DFT results

Compound, Space group, Case, Method, Remark, Result, lab value
enargite-type Cu₃SbS₄, -, "F_S defect (site 3 of 3), 1/16 substitution", DFT-PBEsol, -, DOS within ~0.4 eV of EF 0.363 states/eV per atom, -
Mg₂SbAsTe₄Br₂, No. 8, -, r2SCAN+rVV10, doubtful: it includes the strain energy of another functional's geometry, energy relative to the composition-weighted average of MgSbTe₂Br and MgAsTe₂Br in their C2/m forms 2.556 meV atom⁻¹, -
Y₃C (yttrium carbide), -, "(112̄0)-oriented film, ca. 7 Å thick, outermost yttrium exchanged for lanthanum", DFT-HSE06, -, DOS within ~0.2 eV of EF 0.618 states/eV per atom, -
ordered In₀.₅Al₀.₅P, No. 6, "Cd_In defect (site 3 of 3), 1/6 substitution", DFT-r2SCAN, -, theoretical widest DOS gap near the Fermi level EF 1.717 eV; theoretical energy gap between occupied and unoccupied states 0.000 eV, "In0.5Al0.5P (alloy, F-43m): smallest direct gap = 2.69 eV (film, 5 K)"
ordered Cd₀.₁₂₅Zn₀.₈₇₅O, No. 38, "In_Zn defect (site 1 of 4), 1/14 substitution", optB88-vdW, -, theoretical widest DOS gap near the Fermi level EF 0.573 eV; theoretical energy gap between occupied and unoccupied states 0.000 eV, -
TiNb6Ga, Amm2, "Zr substituting for Ti, 1 in 4", SevenNet-l3i5 (machine-learned potential), -, energy of substitution 0.2 eV, -
strontium orthogermanate, No. 14, "Si_O defect (site 3 of 4), 1/16 substitution", MACE-MPA-0 (machine-learned potential), -, energy of substitution 6.8 eV, -
intermetallic Mg₂YPd, No. 63, -, PET-OMat-S (machine-learned potential), -, bulk modulus B0 58 GPa, -
Sc4Au3Ge, R-3m, "(10-10) surface, 6.8 Å film", DFT-HSE06, doubtful: it includes the strain energy of another functional's geometry, surface formation energy 1.3 J/m2, -
lutetium fluoride, No. 221, "O_F defect, 1/24 substitution", r2SCAN+rVV10, -, theoretical widest DOS gap near the Fermi level EF 5.402 eV; theoretical energy gap between occupied and unoccupied states 0.000 eV, -
TiLiNO, No. 59, "v_Li× defect, 32-site supercell, all Δμ = 0 relative to the elemental phases", MS-PBEl, doubtful: it includes the strain energy of another functional's geometry, energy of formation 3.8 eV, -
intermetallic PdPt₃Cu₂Al₂, No. 42, -, DFT-HSE06, -, isotropic aggregate VP 4.716 km s⁻¹; isotropic aggregate VS 2.363 km s⁻¹; ΘD (elastic) 329.5 K, -
β-ZrSi, Cmcm, "(100) surface, 5.6 Å film", HISS, -, work function 3.9 eV, -
Mg4In2N, I41/amd, -, optB88-vdW, -, DOS within ~0.4 eV of EF 0.174 states/eV per atom, -
SnSi₂Ge₃ (010), No. 36, 10.5 Å film with H-terminated surfaces, DFT-HSE06, -, ionization energy 4.1 eV, -
HfZrN2, Pmmn, "W substituting for Hf, 1 in 8", PET-OMAD-S (machine-learned potential), -, energy of substitution 3.1 eV, -
BaPdSi₃ (barium palladium silicide), No. 107, -, r2SCAN+SOC, -, DOS within ~0.2 eV of EF 0.366 states/eV per atom, -
A15 AlMo₃, No. 223, -, DFT (LDA), -, DOS within ~0.4 eV of EF 0.447 states/eV per atom, -
intermetallic Mg₆AuZn (100), No. 139, 11.4 Å thick film, DFT-PBEsol, doubtful, work function 3.9 eV, -
YOBr, P4/nmm, -, DFT-PBEsol, -, lattice parameter a 3.805 angstrom; c lattice constant 8.383 angstrom; mass density 5.056 g cm⁻³; mean nearest-neighbour (NN) spacing 2.522 angstrom; average distance between Y and its 4 nearest neighbours 2.210 angstrom, "a = 3.838, c = 8.241 Å"
mercuric bromide, No. 164, "isolated sheet, 1 layer thick", rev-vdW-DF2, -, electron affinity (EA) 5.1 eV, -
potassium borohydride, No. 137, -, HISS, -, theoretical band gap 8.1 eV, -
In₂Al₂GaBP₆, No. 8, -, DFT-PBEsol, -, conduction-band effective mass 0.40 m_e, -
Hg2Zn4S3Se3, P1, "Mg substituting for Zn (site 2 of 4), 1 in 8", PET-OMAD-S+D3(BJ) (machine-learned potential), -, energy of substitution -1.2 eV, -
AlPS₂Se₂, No. 16, "v_S× defect, 24-site supercell, all Δμ = 0 relative to the elemental phases", r2SCAN+D3(BJ)-ATM, doubtful: it includes the strain energy of another functional's geometry, energy of formation 2.1 eV, -
Y2Mo2Ge2C, -, "(100) film, about 9 Å thick (on the ordered crystal's own axes)", DFT-HSE06, -, work function 3.4 eV, -
TaCo4Ag, F-43m, "neutral O interstitial, 24-atom cell", DFT-r2SCAN, -, DOS within ~0.4 eV of EF 0.836 states/eV per atom; spin polarisation of the electronic states near the Fermi level -46.99 %; total spin magnetic moment of the cell 22.73 μ_B; highest spin moment of any atom 1.778 μ_B, -
CoGaGe (cobalt gallium germanide), No. 62, -, DFT-r2SCAN, -, lattice parameter a 7.765 angstrom; length of lattice vector b 3.991 angstrom; c lattice constant 5.571 angstrom, -
intermetallic Y₃CuAl₅, -, "(101̄0)-oriented film, ≈12-Å-thick layer with the outermost Y substituted by Lu, indices in the ordered crystal's lattice basis", DFT-r2SCAN, -, work function 3.6 eV, -
intermetallic RhPt₂Pd₈ (001), No. 12, 11.8 Å thick film, DFT-PBEsol, -, work function 5.1 eV, -
lanthanum aluminate, No. 74, -, DFT-PBEsol, -, conduction-band effective mass 0.63 m_e, -
intermetallic CaLa₂Ni₄Ga₂, No. 12, -, MACE-MPA-0 (machine-learned potential), -, formation energy per atom -0.5 eV per atom, -